formula, space group, case, theory, remark, magnetic moment [μB/atom], measured
Co3GeSi, Cmcm, ε_biax = -0.8% in the (001) plane, AM05, -, 0.25, -
Al2AuNi3, P6/mmm, lattice parameters set to Ni3AuIn2 values, EV93, doubtful, 0.04, -
CsF6Re, R-3m, -, mTASK, -, 0.25, -
CaFeGe2Ir, F222, ordered I-4m2 structure, EV93, -, 0.36, -
MnCN2, P63/mmc, on the lattice of CoCN2, PBEsol+SOC, -, 0.73, -
Mn5Ga2Ge, I-4m2, -, PBEsol, not the ground state, 0.00, -
CaMn2Sn2, I4/mmm, -, PBEsol, not the ground state, 0.97, -
CsDyO2, R-3m, lattice parameters set to RbDyO2 values, HSE06, -, 1.25, -
CrSn2, P6222, -, TASK, -, 1.39, -
Fe7Ir, P4/mmm, -, r2SCAN, -, 2.41, -
cuprous ferrite (CuFeO2), P63/mmc, parallel spins, PBEsol, -, 0.25, "CuFeO2 (delafossite, rhombohedral, R-3m): saturation moment per atom = 1.25 μB (powder, in a saturating field, 8 K, pulsed-field magnetization)"
MnSb2Sr, P4/nmm, ε_biax = -0.75% in the (001) plane, LDA, -, 0.00, -